In the lab, YB2C2 (P4/mbm) shows a Debye temperature of 680 K (polycrystal, calorimetric, T^3 term of the heat capacity).
Q: What does PET-MAD-S 1.6 (machine-learned potential) give for tetragonal YB₂C₂ [P4/mbm]?
A: The elastic constant C44 is 73.65 GPa, the Poisson's ratio (Hill average) is 0.255, the longitudinal speed of sound in a polycrystal is 8.579 km/s, the transverse speed of sound in a polycrystal is 4.919 km/s and the elastic Debye temperature is 745.6 K.